K3TbSi3O8(OH)2 (Pnma): calculated and measured properties

Volume. Calculations give 13.84 Å³/atom with DFT-r2SCAN. Experiment gives 13.91 Å³/atom (180 K, diffraction).